Computed values

AlNbF$_{3}$ (#221) by PET-MAD-S 1.6 (machine-learned potential) -> V/N 16 Å³ per atom
alpha-GeSe (#62), uniaxial strain ∥ [010]: +1.5%, transverse dimensions constant by GW (G₀W₀@r2SCAN) -> theoretical minimum vertical band gap 1.517 eV; vs lab value: unstrained GeSe (Pnma): smallest direct gap 1.15 eV (single crystal, room-temperature absorption)
Zn$_{5}$Cu$_{4}$ (#139), biaxially strained by +1% in the (001) plane by SOGGA -> theoretical E$_{g}$ 0.0 eV
C$_{4}$H$_{7}$BrINTe$_{2}$ (#9) by DD-r2SCANH -> theoretical minimum vertical band gap 3.736 eV
YLaO$_{3}$ (#74), biaxially strained by -2% in the (100) plane by DFT-r2SCAN (remark: doubtful) -> orientationally averaged effective hole mass (harmonic average) 1.170 m0
Sc$_{2}$O$_{3}$ (#61), biaxially strained by +3.6% in the (100) plane by DFT-r2SCAN -> orientationally averaged effective hole mass (harmonic average) 1.385 m0, mean in-plane normal stress in the tension-positive convention 10.04 GPa
Zn$_{4}$CdSeTe$_{4}$ (#8), [0001]–[1$\bar{1}$00] shear strain: +3.6% by DFT-r2SCAN -> theoretical minimum vertical band gap 0.803 eV
In2TeSe (Fmmm), -0.75% biaxial strain in the (010) plane by SCAN+rVV10 -> V/N 30 Å³ per atom
Pt$_{9}$Pd$_{3}$Sc$_{2}$Mg$_{2}$ (#139) by DFT-PBEsol -> formation enthalpy -0.8 eV per atom
S$_{7}$O$_{6}$F$_{30}$ (#148) by DFT-r2SCAN -> electron effective mass 2.35 m0
Pt$_{4}$TaMg$_{2}$Si$_{3}$ (#115) by DFT-PBEsol (remark: doubtful) -> mean density of states in a window of roughly ±0.2 eV centred on E$_{F}$ 0.326 states/eV per atom
Pd$_{8}$Mg$_{6}$SbAs (#10), biaxially strained by -0.5% in the (001) plane by DFT-r2SCAN -> unit cell dimension a 7.729 Å, b-axis length 4.467 Å, c-axis lattice parameter 7.807 Å, volumetric mass density 7.802 g/cm^3, nearest-neighbor distance averaged over all atoms 2.709 Å, minimum first-shell distance around As 2.702 Å
YAu4Li2 (I4/mmm) by DFT-PBEsol -> V/N 18 Å³ per atom
Pd$_{5}$MnSb (#123) by MACE-MPA-0 (machine-learned potential) -> Hill shear modulus 49.74 GPa, VRH Young's modulus 132.3 GPa, elastic modulus C$_{11}$ 171.2 GPa, elastic modulus C$_{12}$ 95.56 GPa, elastic modulus C$_{13}$ 114.3 GPa, elastic modulus C$_{33}$ 177.9 GPa
YNa$_{2}$AsO$_{4}$ (#10) by DFT-r2SCAN -> V/N 13 Å³ per atom
GaCuSiSe$_{4}$ (#5) by DFT-HSE06 -> theoretical E$_{g}$ 2.7 eV
Ni$_{8}$RhTa$_{2}$ (#12) by DFT-PBEsol -> formation enthalpy -0.3 eV per atom
Pd$_{4}$Pt$_{2}$Cu$_{2}$Mn (#44) by DFT (LDA) -> mean density of states in a window of roughly ±0.2 eV centred on E$_{F}$ 0.714 states/eV per atom, spin polarization P close to the Fermi level 14.27 %, largest local spin magnetic moment μ$_{spin}$ 3.508 Bohr magnetons
MnMgO$_{2}$ (#11), [100]–[010] shear strain: +0.75% by DFT-PBEsol (remark: doubtful) -> electron effective mass 1.81 m0
Mo$_{12}$As$_{3}$P (#202) by PET-MAD-S 1.6 (machine-learned potential) (remark: without LO-TO splitting) -> top zone-centre optical mode 288 cm⁻¹
AgCa$_{2}$LiCl$_{6}$ (#146), at 1.5 gigapascals by DFT-PBEsol -> strong-absorption onset (α = 10 μm⁻¹) 4.975 eV, R(589 nm) 10.33 %, n(589 nm) 1.947, extinction coefficient at 589 nm 0.000, n(193 nm) 2.500, extinction coefficient at 193 nm 0.729
pyrochlore Sn$_{2}$Bi$_{2}$O$_{7}$, biaxially strained by -1% in the (110) plane by DFT-PBEsol -> theoretical minimum vertical band gap 2.884 eV
MnGe (#198), biaxially strained by -1% in the (111) plane by DFT-r2SCAN (remark: doubtful) -> energy difference ΔE with respect to the unstrained lattice 1.751 meV/atom, mean in-plane normal stress in the tension-positive convention -2.039 GPa
Bi$_{2}$Sr$_{3}$ (#167) by LAK (remark: doubtful: it includes the strain energy of another functional's geometry) -> structural energy difference relative to the R$\bar{3}$ form 70.11 meV/atom
NbW2MoS8 (Pmm2) by GFN1-xTB (tight binding) -> mean density of states in a window of roughly ±0.4 eV centred on E$_{F}$ 0.391 states/eV per atom, Hill shear modulus 27.05 GPa, VRH Young's modulus 70.14 GPa, ν$_{VRH}$ 0.297
Ni$_{5}$Ir (#189), biaxially strained by +0.75% in the (0001) plane by DFT (LDA) -> V/N 11 Å³ per atom
In$_{2}$MoSbO$_{8}$ (#65) by SCAN -> net magnetic moment μ 0.1 μB/atom
C$_{4}$H$_{10}$Se (#4), at 1 gigapascals by DFT (LDA) -> orientationally averaged effective hole mass (harmonic average) 4.000 m0
PtLa$_{4}$O$_{8}$ (#65), at 6 gigapascals by M06-HF -> theoretical E$_{g}$ 9.9 eV
C16Co2F24Se8 (P-1), on the lattice of C16Co2F24S8 by r2SCAN+rVV10 -> nearest-neighbor distance averaged over all atoms 1.462 Å, average distance from the Se site to the atoms in its nearest-neighbour shell 1.859 Å
Pt$_{3}$S$_{2}$Se$_{2}$Te$_{2}$ (#156) by r2SCAN+D3(BJ) -> mean density of states in a window of roughly ±0.2 eV centred on E$_{F}$ 0.344 states/eV per atom
AlMo$_{3}$Nb$_{3}$Ta (#146) by DFT-r2SCAN -> formation enthalpy -0.1 eV per atom